First-principles data

| formula | space group | case | functional | remark | result | lab value |
|---|---|---|---|---|---|---|
| AuAgSr2O4 | C2/m | biaxially strained by -0.5% in the (100) plane | hybrid DFT (HSE06) | without LO-TO splitting | highest optical phonon frequency at Γ 568 1/cm | - |
| strontium tungstate (SrWO4) | P2/c | - | DFT (PBEsol) | without LO-TO splitting | highest optical phonon frequency at Γ 884 1/cm | SrWO4 (I41/a): highest zone-centre phonon = 921 cm⁻¹ (room-temperature Raman scattering) |
| Mg3BeS2Se2 | R3m | - | r²SCAN+D3(BJ) | - | lowest ω_opt(Γ) (< 0 if imaginary) 38.12 1/cm; ⟨ε_∞⟩ 4.316; polarization-averaged long-wavelength refractive index 2.078; Δn (n_e − n_o) -0.019 | - |
| aluminum arsenate (AlAsO4) | I-4 | biaxially strained by +1% in the (001) plane | CHGNet 0.3.0 (machine-learned potential) | - | E(ε) − E(0) 0.301 meV/atom; average of the two in-plane principal stresses (tension taken as positive) 0.319 GPa | - |